Simulation summary

Within r²SCAN+rVV10, AuScNI (R3m) is found to have an average volume per atom of 19.0 Å3/atom.
ordered In0.5Sc0.5N (P3m1) (P3m1 chemical order, 50% hetero-pairs) was studied in DFT-r2SCAN, where its average volume per atom equals 14.9 Å3/atom.
Within rev-vdW-DF2, molybdenum tin sulfide (MoSn2S6) (C2/m) (-3.6% biaxial strain parallel to (001)) is found to have an average volume per atom of 20.4 Å3/atom.
AgCu5Pb2 (Amm2) was studied in DFT-PBEsol, where its average volume per atom equals 15.8 Å3/atom.
hafnium tin oxide (HfSn3O8) (I-42m) was studied in DFT-PBEsol, where its average volume per atom equals 11.3 Å3/atom.
PbTi2SnO6 (P4/mmm) (at 1.5 GPa) was studied in DFT-r2SCAN, where its average volume per atom equals 12.0 Å3/atom.
Within DFT-PBE, NbVW2 (P2/m) is found to have an average volume per atom of 15.9 Å3/atom.
rutile iridium dioxide (under uniaxial strain of -0.8% in the [100] direction) was studied in DFT-PBE, where its average volume per atom equals 10.9 Å3/atom. As measured, unstrained IrO2 (P42/mnm) has a volume of 10.68 Å³/atom (diffraction).
Within optB88-vdW, ordered CdS0.125Te0.875 (Pmmm) is found to have an average volume per atom of 27.9 Å3/atom.
ordered Mg0.5Cd0.5Se0.75Te0.25 (Cm) was studied in PET-MAD-S 1.6 (machine-learned potential), where its average volume per atom equals 29.1 Å3/atom.
Within MACE-MPA-0+D3(BJ) (machine-learned potential), ordered Cd0.8Zn0.2Se0.8Te0.2 (R3m) is found to have an average volume per atom of 28.8 Å3/atom.
Within DFT-PBE, hafnium titanium molybdenum silicide (Hf2TiMoSi4) (Pmmm) (under 12 GPa pressure) is found to have an average volume per atom of 14.8 Å3/atom.
intermetallic Au5Pd3Sn8 (P-3m1) (+0.75% biaxial strain parallel to (0001)) was studied in DFT-PBEsol, where its average volume per atom equals 21.4 Å3/atom.
Within PET-OMat-S (machine-learned potential), Ni2CuSn (F-43m) (at 6 GPa) is found to have an average volume per atom of 12.9 Å3/atom. Experiment gives Ni2CuSn (Fm-3m) at ambient pressure a volume of 13.05 Å³/atom (diffraction).
lead magnesium iron hydride (PbMgFeH6) (F-43m) was studied in MACE-MPA-0 (machine-learned potential), where its average volume per atom equals 9.2 Å3/atom.
Within PW91, intermetallic WGa3 (I4/mmm) is found to have an average volume per atom of 15.6 Å3/atom.
Within EAM (force field), intermetallic CoNi3 (Cmmm) is found to have an average volume per atom of 11.0 Å3/atom.
GaN (P63/mmc) was studied in optB88-vdW, where its average volume per atom equals 16.0 Å3/atom. As measured, GaN (P63mc) has a volume of 11.52 Å³/atom (diffraction).
intermetallic MgLuIn3Ga3 (P-4m2) was studied in PET-OMat-S (machine-learned potential), where its average volume per atom equals 21.9 Å3/atom.
Within r²SCAN+D3(BJ), ordered W0.5Mo0.5S2 (P-3m1) is found to have an average volume per atom of 17.9 Å3/atom.
Within SevenNet-l3i5+D3(BJ) (machine-learned potential), BaPbTiSnO6 (P4_2/mmc) is found to have an average volume per atom of 13.4 Å3/atom.
ordered NiGe0.5Si0.5 (P2_1/m) (under uniaxial strain of +1.2% in the [100] direction) was studied in CHGNet 0.3.0 (machine-learned potential), where its average volume per atom equals 12.9 Å3/atom.
hafnium tin oxide (HfSn3O6) (P4/mmm) (under 4 GPa pressure) was studied in DFT-PBEsol, where its average volume per atom equals 13.3 Å3/atom.
ordered In0.8Ga0.2N (R3m) was studied in DFT-r2SCAN, where its average volume per atom equals 14.8 Å3/atom.